DFT results

With r²SCAN, we obtain for MgGa in I4_1/a, No. 88 a mean atomic volume of 19.0 Å^3/atom. Experimentally, it has a volume of 19.16 Å³/atom (diffraction).
With r²SCAN, we obtain for Zr3Sn8O22 in C2/m a mean atomic volume of 12.2 Å^3/atom.